Computed values

tetragonal Ba2CrZn2As2O2 (space group I4/mmm) was studied in r2SCAN, where its calculated electronic band gap equals 0.77 eV.
monoclinic Sc2(SO3)(SO4)2 (space group Cc) was studied in r2SCAN, where its calculated electronic band gap equals 4.15 eV.
rhombohedral ordered PbTe0.75Se0.25 (space group R3m) (start: r²SCAN) was studied in GW (G0W0 from r²SCAN), where its calculated electronic band gap equals 0.75 eV.
Within r²SCAN+rVV10, rhombohedral RbK2Au3As2 (space group R-3m) is found to have a calculated electronic band gap of 1.12 eV.
monoclinic RbCu2TaTe4 (space group P2) was studied in HSE06, where its calculated electronic band gap equals 1.83 eV.
hexagonal Zr5Al3O (space group P63/mcm) was studied in r2SCAN, where its calculated electronic band gap equals 0.00 eV.
KPdF3 (space group I4/mcm) was studied in HSE06, where its calculated electronic band gap equals 3.67 eV.
CdCl2-type cobaltous chloride (space group R-3m) was studied in r²SCAN+U+rVV10, where its calculated electronic band gap equals 3.16 eV. In the lab, CoCl2 (R-3m) shows an optical gap of 3.35 eV (single crystal, charge-transfer absorption edge).
monoclinic Tl2HgCd2Te4 (space group C2/c) was studied in r²SCAN+rVV10, where its calculated electronic band gap equals 1.13 eV.
Within r2SCAN, monoclinic K2Tl4(CO3)3 (space group Cm) is found to have a calculated electronic band gap of 3.76 eV.
Within LDA, tetragonal Fe3Ga2Ge3 (space group P-4n2) is found to have a calculated electronic band gap of 0.25 eV.
orthorhombic SrMnHf2O6 (space group Pmn21) was studied in r²SCAN+U, where its calculated electronic band gap equals 4.40 eV.
Within r2SCAN, cubic PtZn (space group Pm-3m) (no spin) is found to have a calculated electronic band gap of 0.00 eV.
Within r2SCAN, rhombohedral Fe8Ge (space group R-3) is found to have a calculated electronic band gap of 0.00 eV.
Within r²SCANh, NaBi3O4Br2 (space group Amm2) is found to have a calculated electronic band gap of 3.30 eV.
orthorhombic AgTaS3 (space group Cmcm) was studied in HSE06, where its calculated electronic band gap equals 0.39 eV.